DFT results

Compound & Space group & System & Functional & Remark & Result & expt. \\
\hline
oP10-FeB4 & - & pressurized to 5 GPa & DFT (r2SCAN) & - & density of states within about 0.2 eV of the Fermi energy 0.301 states/eV per atom & - \\
HfTa3N4 & P-6m2 & - & WC & - & density of states within about 0.2 eV of the Fermi energy 0.195 states/eV per atom & - \\
BaCoSO & Cmcm & - & DFT-PBEsol & - & density of states within about 0.2 eV of the Fermi energy 0.640 states/eV per atom; largest atomic spin magnetic moment 2.197 Bohr magnetons & ordered moment 3.017 μB (orthorhombic, BaZnSO type, single crystal, for Co, 100 K, neutron Laue diffraction refinement) \\
Zn2CrGe2 & Imm2 & - & RPBE & - & density of states within about 0.2 eV of the Fermi energy 0.353 states/eV per atom; spin polarization P close to the Fermi level 18.47 %; largest atomic spin magnetic moment 3.876 Bohr magnetons & - \\
Ti2SSe3 & - & atomically thin sheet, uniaxial strain of +1.5% in the sheet plane, transverse to the shortest primitive vector & DFT-PBE & doubtful & density of states within about 0.2 eV of the Fermi energy 0.227 states/eV per atom & - \\
VRh2Sn & I4/mmm & - & DFT (LDA) & - & density of states within about 0.2 eV of the Fermi energy 0.962 states/eV per atom; mean carrier speed at the Fermi energy 2.088 10⁵ m/s; spin polarization P close to the Fermi level 63.46 %; largest atomic spin magnetic moment 1.055 Bohr magnetons & - \\
TiWN2 & P-6m2 & +2% biaxial strain in (0001), no Poisson relaxation & rev-vdW-DF2 & doubtful: the average over energy may be far from the value at the Fermi level itself, and can even change the other way & density of states within about 0.2 eV of the Fermi energy 0.484 states/eV per atom & - \\
Ge2Ga2Te5 & P-3m1 & - & WC & - & density of states within about 0.2 eV of the Fermi energy 0.373 states/eV per atom & - \\
Pt & Fm-3m & pressurized to 5 GPa & rSCAN & - & density of states within about 0.2 eV of the Fermi energy 1.724 states/eV per atom; mean carrier speed at the Fermi energy 4.295 10⁵ m/s & - \\
MnFeNi & I4mm & - & DFT-PBE & not the ground state & density of states within about 0.2 eV of the Fermi energy 1.383 states/eV per atom; mean carrier speed at the Fermi energy 2.267 10⁵ m/s; spin polarization P close to the Fermi level 46.99 %; largest atomic spin magnetic moment 2.234 Bohr magnetons & - \\
SnGe & Pmna & under biaxial strain of +0.5% in the (001) plane & DFT (LDA) & - & density of states within about 0.2 eV of the Fermi energy 0.110 states/eV per atom & - \\
Cd6SiGeO2 & Imm2 & - & DFT (r2SCAN) & - & density of states within about 0.2 eV of the Fermi energy 0.139 states/eV per atom & - \\